Simulation summary

Task: estimate the rVV10 result for GeAsSe (space group Pnna) (+1.5% biaxial strain in the (001) plane).
Answer: volume 27.0 Å³/atom
In experiments on unstrained GeAsSe (Pnna), the volume is 24.94 Å³/atom (diffraction).

Q: What does GGA-PBEsol give for Mg3SSe2 (space group Immm) (-1% biaxial strain in the (001) plane)?
A: The lowest optical phonon at the zone centre (negative if imaginary) is 107.3 cm⁻¹, the mean lattice thermal conductivity at 300 K is 7.589 W/(m K) and the mean lattice thermal conductivity at 300 K with a single isotope of each element is 7.751 W/(m K).

Q: What does DFT-LDA give for Be2PbSiP4 (space group I-4) (on the lattice of Be2GeSiP4)?
A: The density of states within about 0.2 eV of the Fermi level is 0.022 states/eV per atom.

Q: What does HSE give for Ca1 N1 Pd1 Si1 (space group P4/nmm, No. 129)?
A: The bulk modulus is 120 GPa.

Task: estimate the r²SCAN result for Ge2 La1 Pt2 (space group I4/mmm, No. 139).
Answer: resistivity times mean free path, ρλ (along c) 11.97 10⁻¹⁶ Ω m²

Task: estimate the GGA-PBEsol result for ZnSnO3 (space group R32) (remark: doubtful).
Answer: static dielectric constant 15.5

Task: estimate the HSE result for Ga7 Zn1 (space group Fm3̄m, No. 225).
Answer: volume 18.1 Å³/atom

Q: What does HSE give for Pt2Cd (space group P-3m1) (on the lattice of Pt2Ag)?
A: The theoretical band gap is 0.00 eV.

Q: What does HSE give for Er1 Fe2 Si2 (space group I4/mmm, No. 139) (-1% biaxial strain parallel to (001)) (remark: doubtful)?
A: The density of states within about 0.2 eV of the Fermi level is 0.208 states/eV per atom.

Q: What does SevenNet-0 (machine-learned potential) give for WZnAl2 (space group I-4m2)?
A: The formation energy is -0.09 eV/atom.

Q: What does GGA-PBEsol give for Cu5 Ni1 (space group P2/m, No. 10)?
A: The lowest optical phonon at the zone centre (negative if imaginary) is 105.0 cm⁻¹.

Q: What does WC give for L12 TiPd₃?
A: The density of states within about 0.4 eV of the Fermi level is 0.904 states/eV per atom.

Task: estimate the r²SCAN result for Bi1 Na1 S2 (space group R3̄m, No. 166) (lattice fixed to that of NaDyS₂) (remark: without LO-TO splitting).
Answer: highest zone-center phonon 272 cm-1

Task: estimate the MACE-MPA-0 (machine-learned potential) result for L12 ZnPt3 (space group Pm-3m) (on the lattice of MnPt3).
Answer: lowest optical phonon at the zone centre (negative if imaginary) 90.92 cm⁻¹

Q: What does MACE-MPA-0 (machine-learned potential) give for Gd3ScO (space group Pm-3m) (+2.4% biaxial strain in the (001) plane) (remark: not the ground state)?
A: The lowest optical phonon at the zone centre (negative if imaginary) is 81.39 cm⁻¹.

Task: estimate the r²SCAN result for N2 O1 Si2 (space group Cmc2₁, No. 36).
Answer: volume 11.9 Å³/atom
Experimentally, it has a volume of 11.76 Å³/atom (diffraction).

Task: estimate the r²SCAN result for Rh5 Ta3 (space group Cmmm, No. 65) (-0.8% biaxial strain parallel to (001)).
Answer: longest distance from Rh to its first shell of neighbours 2.861 Å and strain normal to the (001) plane 1.082 %

Q: What does GGA-PBEsol give for LiBaInSb2 (space group I-4m2)?
A: The formation energy is -0.67 eV/atom.

Q: What does PET-MAD-S 1.6 (machine-learned potential) give for Au1 Ga1 Se2 (space group I4̄2d, No. 122) (remark: without LO-TO splitting)?
A: The highest zone-center phonon is 236 cm-1.

Task: estimate the HSE result for Bi2 Hf1 Ru2 Zr1 (space group P4̄m2, No. 115).
Answer: formation energy -0.39 eV/atom

Task: estimate the MACE-MPA-0 (machine-learned potential) result for Ag1 Lu1 O2 Y1 (space group I4mm, No. 107).
Answer: shear modulus (Hill average) 32.60 GPa, Young's modulus (Hill average) 83.82 GPa, elastic constant C11 126.3 GPa, elastic constant C12 51.41 GPa, elastic constant C13 39.15 GPa and elastic constant C33 87.44 GPa

Q: What does vdW-DF3-opt2 give for Ag2 Sr1 Te2 (space group P3̄m1, No. 164) (remark: doubtful: the cell is unstable against strain in DFT)?
A: The elastic constant C11 is 64.29 GPa, the elastic constant C12 is 37.88 GPa, the elastic constant C13 is 33.03 GPa, the elastic constant C33 is 64.79 GPa and the elastic constant C44 is -14.25 GPa.

Task: estimate the HSE result for P5 Y1 (space group P2₁/m, No. 11) (-0.8% uniaxial strain parallel to [010]).
Answer: longest distance from Y to its first shell of neighbours 3.033 Å and mean transverse strain 0.198 %

Task: estimate the DFT-LDA result for Br2 H1 Y1 (space group P6₃/mmc, No. 194) ((0001) biaxial strain, ε∥ = +2.4%, ε⊥ = 0).
Answer: energy relative to the unstrained cell 9.381 meV/atom and mean in-plane stress, positive in tension 2.902 GPa

Q: What does r²SCAN+rVV10 give for L21 MnCo₂Al ((001) biaxial strain, ε∥ = +1.6%, ε⊥ = 0)?
A: The density of states within about 0.2 eV of the Fermi level is 0.633 states/eV per atom, the mean Fermi velocity is 1.876 10⁵ m/s, the spin polarisation near the Fermi level is 18.49 %, the largest spin moment on one atom is 2.966 μB, the energy relative to the unstrained cell is 7.732 meV/atom and the mean in-plane stress, positive in tension is 6.523 GPa.

Task: estimate the GGA-PBEsol result for Ag1 Be1 Na1 Se4 Si1 (space group I4̄, No. 82) (-1.6% uniaxial strain parallel to [110]).
Answer: energy relative to the unstrained cell 0.449 meV/atom and uniaxial stress, positive in tension -0.410 GPa

Q: What does rVV10 give for Hf4 S9 Te1 Zr1 (space group P3m1, No. 156)?
A: The density of states within about 0.4 eV of the Fermi level is 0.203 states/eV per atom, the shear modulus (Hill average) is 23.73 GPa, the Young's modulus (Hill average) is 58.91 GPa, the elastic constant C11 is 125.2 GPa, the elastic constant C12 is 25.54 GPa and the elastic constant C13 is 11.37 GPa.

Task: estimate the r²SCAN result for Ba1 O8 Ta2 Ti1 (space group C2/m, No. 12).
Answer: formation energy -3.13 eV/atom

Task: estimate the r²SCAN result for Co1 K1 Se2 (space group R3m, No. 160).
Answer: lowest optical phonon at the zone centre (negative if imaginary) 104.3 cm⁻¹

Task: estimate the DFT-LDA result for Cd1 Hf3 N4 (space group Pm3̄m, No. 221) (remark: without LO-TO splitting).
Answer: highest zone-center phonon 554 cm-1

Task: estimate the HISS result for Cu2GaAlO4 (space group P-6m2).
Answer: theoretical band gap 3.72 eV
Experiment gives CuAl0.5Ga0.5O2 (alloy, R-3m) a band gap of 2.84 eV (optical absorption).

Q: What does HSE give for Ag1 Rh2 V1 (space group Ama2, No. 40)?
A: The formation energy is -0.09 eV/atom.